Simulation summary

We ran PBE on CoAg (P-6m2) (spins ferromagnetic) and found that its net magnetic moment μ is 0.9 μB per atom.

When a 2D slab of Fe1 Ga2 Li3 S6 is calculated with PBEsol (remark: not the ground state), the net magnetic moment μ is 0.4 μB per atom.

When Cr1 O6 Sn1 Sr2 (Fm$\bar{3}$m) is calculated with LDA, the net magnetic moment μ is 0.2 μB per atom.

When CrFeAl2Ge2 (P-4m2) (+1% biaxial strain in the (100) plane) is calculated with PBEsol, the net magnetic moment μ is 0.5 μB per atom.

When B1 Co2 Pd1 (Pnma) (keeping the FeCo$_2$B lattice) is calculated with PBEsol, the net magnetic moment μ is 0.5 μB per atom.

When Co1 Fe2 Ni1 (P4/mmm) (biaxial ε$_∥$ = -0.5%, (001) plane) is calculated with PBEsol, the net magnetic moment μ is 1.6 μB per atom.

When Nb1 Re1 S2 Se2 (P$\bar{6}$m2) is calculated with PBEsol, the net magnetic moment μ is 0.1 μB per atom.

We ran WC on Co1 Sn1 (Pm$\bar{3}$m) and found that its net magnetic moment μ is 0.3 μB per atom.

We ran PBE on Br2 Cr2 O1 Te1 (Pmm2) and found that its net magnetic moment μ is 1.1 μB per atom.

We ran PBEsol0 on CrVO4-type PVO$_4$ (Cmcm) (uniaxially strained by -3.6% along [100]) (remark: not the ground state) and found that its net magnetic moment μ is 0.3 μB per atom.

We ran PBEsol on Bi1 O6 Ru1 V2 (R3) (remark: not the ground state) and found that its net magnetic moment μ is 0.0 μB per atom.

When CoNi2TeO6 (R3) (+1.5% shear strain between [11-20] and [0001]) is calculated with PBE, the net magnetic moment μ is 0.3 μB per atom.

We ran rev-vdW-DF2 on FeB2N3 (R32) and found that its net magnetic moment μ is 0.2 μB per atom.

We ran PBE on Mn2FeNi5 (Pmmm) and found that its net magnetic moment μ is 1.3 μB per atom.

When Hf1 O6 Ru1 Sr2 (I4/m) (keeping the Sr$_2$TiRuO$_6$ lattice) is calculated with optB86b-vdW, the net magnetic moment μ is 0.2 μB per atom.

When La2TiNiO6 (Fm-3m) is calculated with r2SCAN+rVV10, the net magnetic moment μ is 0.2 μB per atom.

When La1 Nb1 O8 Ta1 Ti1 (P2) is calculated with MS2, the net magnetic moment μ is 0.1 μB per atom.

When C1 Cr1 N1 Ti1 (Cm) ((001) in-plane biaxial strain of +3.6%, no out-of-plane cell relaxation) is calculated with SCAN, the net magnetic moment μ is 0.0 μB per atom.

When Eu1 In2 Pd1 Zn2 (Cmcm) is calculated with PBE+U, the net magnetic moment μ is 1.2 μB per atom.

We ran PBE on Co4 Hf5 Ni1 (P4/mmm) (biaxial ε$_∥$ = +1%, (001) plane) and found that its net magnetic moment μ is 0.3 μB per atom.

We ran SCAN on Cd1 Se4 V2 (Fd$\bar{3}$m) (keeping the CdCr$_2$Se$_4$ lattice) and found that its net magnetic moment μ is 0.6 μB per atom.

We ran PBE on CrTiN2 (P4/mmm) (on the lattice of CrZrN2) and found that its net magnetic moment μ is 0.7 μB per atom.

When CrN (I4/mmm) (+2.4% biaxial strain in the (001) plane) is calculated with PBEsol, the net magnetic moment μ is 0.0 μB per atom.

When Na2 Ni1 O4 Ti1 (P2/m) (biaxial ε$_∥$ = +1.5%, (100) plane) is calculated with RPBE+U, the net magnetic moment μ is 0.2 μB per atom.

We ran WC on Ga1 La2 O6 Ti1 (P4/mmm) and found that its net magnetic moment μ is 0.1 μB per atom.

When hexagonal perovskite BaVS$_3$ is calculated with PBE, the net magnetic moment μ is 0.2 μB per atom.

We ran PBEsol on Ti2CoAl (P4/mmm) and found that its net magnetic moment μ is 0.1 μB per atom.

When Sr2RuSnO6 (I4/m) (+1% uniaxial strain along [001]) is calculated with r2SCAN, the net magnetic moment μ is 0.2 μB per atom.

Measurements on MnB (Pnma) find a saturation moment per atom of 0.915 μB (orthorhombic FeB-type, ceramic, 5 K, SQUID magnetic hysteresis). We ran LDA on FeB-type MnB (Pnma) and found that its net magnetic moment μ is 0.8 μB per atom.

In experiments on MnSi (P213), the saturation moment per atom is 0.2 μB (magnetization measurement). When B20 MnSi (P213) is calculated with vdW-DF-cx, the net magnetic moment μ is 0.5 μB per atom.

When EuCdSTe (R3m) is calculated with revPBE+U, the net magnetic moment μ is 1.8 μB per atom.

When Mg2 Mn1 Se3 (C2/m) (biaxial ε$_∥$ = +1%, (100) plane) is calculated with PBEsol, the net magnetic moment μ is 0.0 μB per atom.